DFT results

We ran r²SCAN+D3 on CuSe3Br [#53] and found that its calculated minimum direct band gap is 1.22 eV.
When B6O [R-3m] is calculated with revPBE, the calculated minimum direct band gap is 1.83 eV.
When LBO (LiB3O5) [Pna21] (on the r2SCAN structure) is calculated with TASK, the calculated minimum direct band gap is 9.00 eV. Measurements on it find an optical gap of 8.0 eV (single crystal, absorption edge at 155 nm).
When Tl2CdSnSe4 [#121] is calculated with r²SCAN0, the calculated minimum direct band gap is 2.12 eV. Measurements on Tl2CdSnSe4 (I-42m) find a band gap of 1.32 eV (300 K, optical absorption).
We ran DFT (PBEsol) on Ba2YInTe5 [Cmc21] and found that its calculated minimum direct band gap is 0.64 eV. When Ba2YInTe5 (Cmc21) is measured, the band gap is 1.36 eV (powder, diffuse reflectance).
We ran PBE+U on CrCl2 [#58] and found that its calculated minimum direct band gap is 2.47 eV.
When orthorhombic BaBr2 [#62] (structure from r2SCAN with the rVV10 vdW correction) is calculated with GLLB-SC, the calculated minimum direct band gap is 7.40 eV.
We ran r²SCANh on BaSn2S5 [#56] and found that its calculated minimum direct band gap is 2.70 eV.
We ran DD-r²SCANH with spin-orbit coupling on Zn2P2S6 [#12] (structure from r2SCAN with the rVV10 vdW correction) and found that its calculated minimum direct band gap is 3.95 eV.
We ran optB88-vdW on half-Heusler HfPtSn and found that its calculated minimum direct band gap is 1.81 eV.
We ran HISS on La4InSbS9 [#92] (r2SCAN-optimized structure) and found that its calculated minimum direct band gap is 3.61 eV. In the lab, it shows an optical gap of 2.07 eV.
When alabandite (MnS) (r2SCAN-optimized structure) is calculated with B3LYP, the calculated minimum direct band gap is 3.55 eV.
We ran HSE06+D3 on CaAlSiN3 [#9] and found that its calculated minimum direct band gap is 4.79 eV. In the lab, CaAlSiN3 (orthorhombic, Cmc21) shows a band gap of 4.91 eV.
We ran HSE06+D3 on NdN [Fm-3m] (remark: 4f levels left out) and found that its calculated minimum direct band gap is 0.57 eV.
We ran DD-r²SCANH with spin-orbit coupling on orthorhombic I [#64] (structure from r2SCAN with the rVV10 vdW correction) and found that its calculated minimum direct band gap is 1.77 eV. Experiment gives it a band gap of 1.3 eV.
When PbBi2S4 [#62] is calculated with HSE06, corrected for spin-orbit coupling (remark: it relaxed far from the starting structure), the calculated minimum direct band gap is 1.23 eV.